Calculated properties

Q: What does HISS give for trigonal W2SnMoS8 (space group P3m1, #156)?
A: The calculated band gap E_g is 0.6 eV.

Task: estimate the HSE06 result for rhombohedral Sr2BN2H (space group R-3m, #166) (keeping the Ba2BN2H lattice).
Answer: calculated band gap E_g 3.4 eV

Task: estimate the HSE06 result for monoclinic AlGa2P2Sb (space group Cm, #8).
Answer: calculated band gap E_g 1.5 eV

Q: What does HSE06 give for rhombohedral LiYTe2 (space group R-3m, #166)?
A: The calculated band gap E_g is 1.7 eV.

Task: estimate the optB88-vdW result for tetragonal ScCuSe2 (space group P-421m, #113).
Answer: calculated band gap E_g 0.8 eV

Task: estimate the HSE06 result for LaCr2Si2C (space group P4/mmm) (+1% uniaxial strain along [001]).
Answer: calculated band gap E_g 0.0 eV

Q: What does GW (G0W0@PBEsol) give for zinc-blende ZnTe ([110]–[001] shear strain: +4.5%)?
A: The calculated band gap E_g is 2.0 eV.
Experimentally, unstrained ZnTe (F-43m) has a band gap of 2.26 eV.

Q: What does HSE06 give for orthorhombic RbKSrCaSb2 (space group Pmm2, #25)?
A: The calculated band gap E_g is 2.0 eV.